| compound | space group | case | method | remark | result | expt. |
|---|---|---|---|---|---|---|
| CuPt-ordered In<sub>0.5</sub>Ga<sub>0.5</sub>As | - | - | CHGNet 0.3.0 (machine-learned potential) | - | volume 26.6 Å³/atom | - |
| orthorhombic O3 Pb1 Zr1 | Amm2, No. 38 | - | GGA-PBE | - | calculated band gap 2.69 eV | - |
| monoclinic Ga1 Ge1 Sb3 Sn1 Te8 | Pm, No. 6 | - | PET-OMat-S (machine-learned potential) | without LO-TO splitting | highest zone-center phonon frequency 161 cm-1 | - |
| rhombohedral Ca1 In2 O6 Zr1 | R32, No. 155 | - | MACE-MPA-0 (machine-learned potential) | - | volume 13.5 Å³/atom | - |
| WMoN2 | Pmm2 | +0.75% uniaxial strain along [100] | vdW-DF-cx | - | volume 10.2 Å³/atom | - |
| PbCl2 | P42/mnm | - | GGA-PBE | without LO-TO splitting | highest zone-center phonon frequency 225 cm-1 | - |
| S4 Sn1 Zr1 | - | isolated sheet | r2SCAN+rVV10 | - | mean electron effective mass 0.77 m_e | - |
| orthorhombic Sc1 Si2 V1 | Pmma, No. 51 | - | GGA-PBEsol | - | density of states within about 0.2 eV of the Fermi level 0.887 states/eV per atom | - |
| rhombohedral ordered Ga<sub>0.5</sub>Al<sub>0.5</sub>As<sub>0.25</sub>Sb<sub>0.75</sub> | R3m, No. 160 | under uniaxial strain of -1.5% in the [0001] direction | LDA | - | hole mass (harmonic mean over directions) 0.113 m_e; energy relative to the unstrained cell 2.030 meV/atom; uniaxial stress, positive in tension -1.632 GPa | - |
| monoclinic C4 Ta1 Ti1 V2 | P2/c, No. 13 | ε<sub>biax</sub> = +1.5% in the (100) plane | GGA-PBE | - | density of states within about 0.4 eV of the Fermi level 0.449 states/eV per atom; mean in-plane stress, positive in tension 8.642 GPa | - |
| tetragonal ordered Sn<sub>0.2</sub>Si<sub>0.3</sub>Ge<sub>0.5</sub> | I-4m2, No. 119 | - | GFN1-xTB (tight binding) | - | elastic constant C44 35.75 GPa; Poisson's ratio (Hill average) 0.311; Vickers hardness (empirical estimate) 4.602 GPa; longitudinal speed of sound in a polycrystal 4.942 km/s; transverse speed of sound in a polycrystal 2.587 km/s; elastic Debye temperature 294.7 K | - |
| monoclinic S3 Zr1 | P2<sub>1</sub>/m, No. 11 | ε<sub>biax</sub> = +2% in the (001) plane | rVV10 | - | volume 22.0 Å³/atom | - |
| orthorhombic Ca1 O2 Se1 Ti1 | Pmm2, No. 25 | - | r²SCAN | - | formation energy -2.57 eV/atom | - |
| rhombohedral Ag2 Ge2 O3 | R-3m, No. 166 | at p = 4.5 GPa | GGA-PBEsol | - | volume 13.6 Å³/atom | - |
| 27R-SiC | R3m | -0.5% biaxial strain in the (0001) plane | GFN1-xTB (tight binding) | - | mean electron effective mass 0.57 m_e | unstrained SiC (α, P63mc): electron mass = 0.6 m_e (averaged effective mass) |
| 2H-MoTe2 | P63/mmc | +1% biaxial strain in the (0001) plane | rev-vdW-DF2 | - | volume 25.7 Å³/atom | unstrained MoTe2 (P63/mmc): volume = 24.96 Å³/atom (diffraction) |
| orthorhombic ordered GeS<sub>0.5</sub>Se<sub>0.25</sub>Te<sub>0.25</sub> | Pmmm, No. 47 | - | SevenNet-0 (machine-learned potential) | - | formation energy -0.10 eV/atom | - |
| YSc2AlN4 | P4/mmm | - | MACE-MPA-0 (machine-learned potential) | - | elastic constant C44 129.0 GPa; Poisson's ratio (Hill average) 0.224; longitudinal speed of sound in a polycrystal 8.698 km/s; transverse speed of sound in a polycrystal 5.186 km/s; elastic Debye temperature 748.2 K | - |
| Ni5Pd | P-3m1 | - | MACE-MPA-0 (machine-learned potential) | - | shear modulus (Hill average) 72.84 GPa; Young's modulus (Hill average) 194.0 GPa; elastic constant C11 312.7 GPa; elastic constant C12 164.4 GPa; elastic constant C13 114.6 GPa; elastic constant C33 317.6 GPa | - |
| Ni4B3 | C2/c | +3% biaxial strain in the (100) plane, other dimensions held | PET-OMAD-S (machine-learned potential) | - | energy relative to the unstrained cell 20.84 meV/atom; mean in-plane stress, positive in tension 12.47 GPa | - |
| monoclinic ordered Ta<sub>0.4</sub>Nb<sub>0.6</sub>N | C2/m, No. 12 | - | PET-OMat-S (machine-learned potential) | - | bulk modulus 289 GPa | - |
| trigonal ordered In<sub>0.75</sub>Ga<sub>0.25</sub>Se<sub>0.75</sub>S<sub>0.25</sub> | P3m1, No. 156 | ε<sub>biax</sub> = -1.5% in the (0001) plane | PET-OMat-S+D3(BJ) (machine-learned potential) | - | volume 26.9 Å³/atom | - |
| trigonal Hg1 Te1 | P3<sub>2</sub>21, No. 154 | - | HSE06 | - | calculated band gap 0.83 eV | Hg1 Te1 (zincblende, F-43m): band gap = 0.0 eV (298 K, zero-gap, direct) |
| monoclinic Ni2 Pd1 Si4 Ti1 | Pm, No. 6 | - | revPBE | - | formation energy -0.37 eV/atom | - |
| tetragonal Cu2 Hg2 N1 | P4/mmm, No. 123 | - | PET-OMat-S (machine-learned potential) | - | lowest optical phonon at the zone centre (negative if imaginary) -58.44 cm⁻¹ | - |
| trigonal ordered Mg<sub>0.5</sub>Zn<sub>0.5</sub>O | P3m1, No. 156 | - | r²SCAN | - | formation energy -2.30 eV/atom | - |
| wurtzite AlSb | - | - | MACE-MPA-0 (machine-learned potential) | without LO-TO splitting | highest zone-center phonon frequency 278 cm-1 | AlSb (F-43m): highest zone-centre phonon = 319 cm⁻¹ (infrared reststrahlen reflectivity) |
| beta-Ge<sub>3</sub>N<sub>4</sub> | - | under uniaxial strain of +1.5% in the [0001] direction | GGA-PBE | - | volume 13.1 Å³/atom | - |
| hexagonal N1 Sc3 Se3 | P-62m, No. 189 | under uniaxial strain of +3% in the [11-20] direction | GGA-PBEsol | - | lattice constant a 6.635 Å; lattice constant c 3.546 Å; density 4.646 g/cm³; mean distance to the nearest neighbour 2.317 Å; shortest distance from N to its first shell of neighbours 1.918 Å; longest distance from N to its first shell of neighbours 1.928 Å | - |
| trigonal Hg1 S2 Se1 Zn2 | P3m1, No. 156 | - | WC | doubtful: it includes the strain energy of another functional's geometry | formation energy -0.56 eV/atom | - |
| PbTa2O6 | R3 | - | MACE-MPA-0 (machine-learned potential) | - | shear modulus (Hill average) 54.87 GPa; Young's modulus (Hill average) 134.2 GPa; Poisson's ratio (Hill average) 0.223; longitudinal speed of sound in a polycrystal 4.196 km/s; transverse speed of sound in a polycrystal 2.506 km/s; elastic Debye temperature 342.2 K | - |
| orthorhombic ordered ZnS<sub>0.25</sub>Te<sub>0.5</sub>Se<sub>0.25</sub> | Pmm2, No. 25 | - | LDA | - | hole mass (harmonic mean over directions) 0.207 m_e | - |